[r²SCAN+rVV10] TiNi₅Cu₂(100) [I4/mmm, #139], 5.4 Å film: work function = 4.85 eV
[r2SCAN meta-GGA] FePO4 [P-1], neutral O vacancy (site 1 of 4), 36-atom cell: cell spin magnetic moment = 0.000 μ_B, largest atomic spin magnetic moment = 3.984 μ_B
[DFT (PBEsol)] YGa₄Al [Pmma, #51], point defect V_Ga⁰ (next to 4 Al, 6 Ga and 2 Y), 48-atom cell, from the pure elements (remark: doubtful: the cell, or its vacuum, may be too small for this result): E_f = 0.67 eV
[DFT (PBEsol)] MgHf2Ir3 [P4/mmm], (110) surface, 8.9 Å film (remark: doubtful): density of states within about 0.2 eV of the Fermi energy = 0.482 states/eV per atom
[DFT-LDA] Hf4SnGe [P4/mcc], neutral H interstitial, 24-atom cell, from the pure elements (remark: doubtful: it includes the strain energy of another functional's geometry): E_f = -1.41 eV
[r2SCAN meta-GGA] RbVBr₃(101̄0) [P6₃/mmc, #194], 6.3 Å film: E_vac − E_VBM = 3.48 eV
[DFT (PBEsol)] Ca4RhPd3 [P4/mmm], neutral Pd vacancy (site 2 of 3), 32-atom cell: density of states within about 0.4 eV of the Fermi energy = 0.399 states/eV per atom
[DFT-LDA] Zr₂In₉ [P3̄, #147], point defect V_In⁰ (11-fold site), 33-atom cell, In-rich (remark: doubtful: it includes the strain energy of another functional's geometry): E_f = 0.76 eV
[HSE06 hybrid DFT] BaSn₂Ge₂(100) [I4/mmm, #139], 7.4 Å film (remark: doubtful): density of states within about 0.2 eV of the Fermi energy = 0.417 states/eV per atom
[DFT (PBEsol)] MgRh₄Ge₆(001) [I4̄2m, #121], 4.5 Å film (remark: doubtful): density of states within about 0.2 eV of the Fermi energy = 0.783 states/eV per atom
[SevenNet-l3i5+D3(BJ) (machine-learned potential)] HgSe [Pnma, #62], two-dimensional (2D) nanosheet, 2 layers: cleavage energy Ecl = 0.48 J/m²
[HSE06 hybrid DFT] HfB [Cmcm]: density of states within about 0.2 eV of the Fermi energy = 0.321 states/eV per atom, average Fermi velocity = 6.565 10⁵ m/s
[HSE06 hybrid DFT] Cd2HgSeTe2 [Cmc21], (010) surface, 3.9 Å film: calculated lowest direct bandgap = 2.193 eV
[DFT (PBEsol)] FePd₂Ni₅ [Pbam, #55], point defect Ni_Fe⁰, 32-atom cell, from the pure elements: E_f = 0.37 eV
[HSEsol] BaCuAs(001) [P2₁3, #198], 13.2 Å film: calculated band gap = 1.30 eV
[r2SCAN meta-GGA] alpha-FeSi₂: a = 2.678 Å, unit-cell parameter c = 5.110 Å; vs experiment: a = 2.696, c = 5.147 Å (diffraction)